Calculated properties

When B2 AlNi is calculated with r²SCAN, the bulk elastic modulus is 178 GPa. Measurements on AlNi (Pm-3m) find a bulk modulus of 158 GPa.